1. Cs2NaInI6 [P4/mmm], at 0.5 GPa: GGA-PBEsol mean atomic volume 42 A^3/atom
2. Ga5AlN6 [R3]: r2SCAN+D3(BJ) electron band mass 0.21 m_e
3. Ca2ScVO6 [I4/m]: HSE computed Eg^dir 2.926 eV
4. Ba4PbO5 [I4/mmm]: HSE computed Eg^dir 1.918 eV
5. AlNbO4 [Imm2], +1% biaxial strain in the (001) plane: GGA-PBEsol (remark: doubtful) direction-averaged hole mass mh (harmonic mean) 1.579 m_e
6. GaBN2 [R3m]: WC mean atomic volume 9 A^3/atom
7. C14 TiMn2: GGA-PBEsol heat of formation -0.3 eV/atom; vs experiment: formation enthalpy -86.75 kJ/mol (298 K, drop calorimetry)
8. Zr3Mo2WN6 [P3m1]: GGA-PBE computed VBM–CBM gap 0.0 eV
9. Al3PAs2 [P3m1], +4.5% shear strain between [11-20] and [0001]: DFT-LDA electron band mass 0.32 m_e
10. K3BrI2 [P4/mmm]: GGA-PBEsol lowest zone-centre optic mode frequency (negative when imaginary) 26.16 1/cm, mean electronic dielectric constant ε∞ 3.274
11. SnGeSi4 [C222]: DFT-LDA direction-averaged hole mass mh (harmonic mean) 0.159 m_e
12. ordered GaTe0.25Se0.75 [P3m1]: HSE06@PBE computed Eg^dir 1.075 eV